HNaSn in P21/m was studied in hybrid DFT (HSE06), where its calculated band gap equals 0.35 eV.

Sn2HfGeN4 in Cm (+3% uniaxial strain along [010]) was studied in rev-vdW-DF2, where its calculated band gap equals 1.30 eV.

Br6Li2RbSb in R-3 (under biaxial strain of -0.8% in the (0001) plane) was studied in DSH, where its calculated band gap equals 4.97 eV.

Experiment gives NbAs2 (C2/m) a band gap of 0 eV (a metal, no gap). Within PBEsol+DMFT, NbAs2 (niobium diarsenide) in C2/m is found to have a calculated band gap of 0.00 eV.

Within hybrid DFT (HSE06), C2Ti3V in R-3m (cell parameters taken from Ti3TaC2) is found to have a calculated band gap of 0.00 eV.

Within rVV10, B4CCl6O in R3m is found to have a calculated band gap of 3.93 eV.

Within hybrid DFT (HSE06), LiNaTe2Zn in P3m1 is found to have a calculated band gap of 1.79 eV.

GeIn5 in P2/m was studied in hybrid DFT (HSE06), where its calculated band gap equals 0.00 eV.

PtSiSn2Sr in I4mm (cell parameters taken from BaPtSn2Si) was studied in hybrid DFT (HSE06), where its calculated band gap equals 0.00 eV.

Within HSE03, InScTe2 in P63/mmc is found to have a calculated band gap of 0.00 eV.

Within BEEF-vdW, SrAl2Te4 in I422 is found to have a calculated band gap of 1.58 eV.

AuCdCuGeS3Te in P1 (at 1 GPa) was studied in r2SCAN+D3(BJ), where its calculated band gap equals 0.60 eV.